Ca2Zn2SeTe3 (space group Cm)
functional: DFT-PBEsol
remark: doubtful
static permittivity: 16.9

rhombohedral intermetallic Zr2FeZn3 (space group R-3m, No. 166)
functional: optB86b-vdW
remark: doubtful: it includes the strain energy of another functional's geometry
energy of formation: -0.23 eV per atom

NbNi5 (space group Cmmm)
functional: HISS
calculated band gap: 0.00 eV

cubic intermetallic Mg2NiAg (space group Fm-3m, No. 225)
functional: PBEsol+DMFT
largest lasting moment of a d shell in the paramagnet: 0.067 μB
largest instantaneous moment of a d shell: 0.856 μB
mass enhancement of the quasiparticles: 1.170

β-SnTe
functional: DFT-PBEsol
remark: doubtful: the k-mesh, or the interpolation on it, may be too coarse; without LO-TO splitting
top optical phonon: 31 cm⁻¹
lab value: zone-centre TO phonon 3.2 meV (rock salt, 4 K)

ScAsO4 (space group P2/c)
functional: DFT-r2SCAN
lowest optical phonon at the zone centre (negative if imaginary): 164.4 cm⁻¹
mean electronic relative permittivity: 4.351
long-wavelength refractive index (mean over directions): 2.086

trigonal aluminum scandium indium nitride AlSc2In3N6 (space group P3m1, No. 156)
functional: PET-OMat-S (machine-learned potential)
lowest optical phonon at the zone centre (negative if imaginary): 67.14 cm⁻¹
mean lattice thermal conductivity at 300 K: 3.898 W/(m K)
lattice thermal conductivity across the c axis at 300 K: 3.904 W/(m K)
lattice thermal conductivity along the c axis at 300 K: 3.887 W/(m K)
mean lattice thermal conductivity at 300 K with a single isotope of each element: 3.899 W/(m K)

tetragonal hafnium palladium nickel germanide HfPdNi2Ge2 (space group P4mm, No. 99), biaxial ε_∥ = +2%, (001) plane
functional: DFT-r2SCAN
remark: doubtful
Drude plasma energy (along c): 3.042 eV

trigonal intermetallic VTa2 (space group P-3m1, No. 164)
functional: optB88-vdW
density of states within about 0.2 eV of the Fermi level: 1.562 states/eV per atom
mean Fermi velocity: 3.150 10⁵ m/s

TaIrCoAl (space group R3m), -1% biaxial strain in the (110) plane
functional: DFT (LDA)
net moment: 0.00 μB per atom

InGa4Sb5 (space group R3m), at 6 GPa
functional: PET-OMAD-S (machine-learned potential)
volume: 26.8 Å³ per atom

tetragonal MoGaO4F (space group P4/nmm, No. 129), at a pressure of 4 GPa
functional: r²SCAN+D3(BJ)-ATM
volume: 12.5 Å³ per atom

cubic magnesium lutetium carbide MgLu3C (space group Pm-3m, No. 221)
functional: PET-OMAD-S (machine-learned potential)
remark: without LO-TO splitting
top optical phonon: 367 cm⁻¹

orthorhombic intermetallic ZrNbWPd (space group Immm, No. 71)
functional: DFT-HSE06
remark: without LO-TO splitting
top optical phonon: 248 cm⁻¹

tetragonal hafnium titanium carbide Hf2TiC3 (space group I4/mmm, No. 139), in the Ta2TiC3 lattice
functional: DFT (LDA)
density of states within about 0.2 eV of the Fermi level: 0.132 states/eV per atom

orthorhombic titanium zinc germanide Ti2ZnGe3 (space group Amm2, No. 38)
functional: DFT-r2SCAN
longest distance from Ti to its first shell of neighbours: 3.238 Å

monoclinic GeSiN2O (space group Cc, No. 9), in the TiSiN2O lattice
functional: SCAN0
calculated smallest direct gap: 5.568 eV

tetragonal lithium vanadium oxide Li3VO4 (space group I-42m, No. 121)
functional: AM05
remark: without LO-TO splitting
top optical phonon: 824 cm⁻¹
lab value: Li3VO4 (Pmn21): highest zone-centre phonon 884 cm⁻¹ (powder, infrared absorption)

orthorhombic intermetallic CaLaAuNi (space group Amm2, No. 38)
functional: r²SCAN+rVV10
calculated band gap: 0.00 eV

cubic rubidium yttrium ruthenium hydride RbYRuH6 (space group F-43m, No. 216)
functional: DFT-HSE06
calculated band gap: 3.44 eV

hexagonal potassium sodium sulfide KNaS (space group P63/mmc, No. 194)
functional: DFT (LDA)
remark: doubtful: it relaxed to a cell whose proportions differ from the given one's by over 8%
elastic Debye temperature: 322.7 K

trigonal CuAcTeO6 (space group P312, No. 149), +3.6% shear deformation between [11-20] and [0001]
functional: DFT-r2SCAN
remark: without LO-TO splitting
top optical phonon: 714 cm⁻¹

monoclinic intermetallic Ag5Sn (space group C2, No. 5)
functional: DFT-PBEsol
density of states within about 0.2 eV of the Fermi level: 0.273 states/eV per atom
shear modulus (Hill average): 27.86 GPa
Young's modulus (Hill average): 76.97 GPa
Drude plasma energy (mean over directions): 6.315 eV
resistivity times mean free path, ρλ (mean over directions): 12.51 10⁻¹⁶ Ω m²
Poisson's ratio (Hill average): 0.381

tetragonal TaK2SBr5 (space group I4mm, No. 107)
functional: DFT-PBEsol
remark: doubtful
hole mass (harmonic mean over directions): 1.127 m_e